Calculated properties

* wolframite-type InO₄Ta: revPBE computed band gap 3.49 eV
* columbite MnNb₂O₆: revPBE spin moment of Mn 4.07 μB
* TeTl₂ (space group C2/c): RPBE (remark: it relaxed far from the starting structure) formation energy -0.34 eV per atom [measured: formation enthalpy -92 kJ/mol (298 K)]
* CsCl-type CsAu (space group Pm-3m), on the r2SCAN structure: G0W0@r²SCAN computed band gap 2.43 eV [measured: optical gap 2.6 eV (optical absorption)]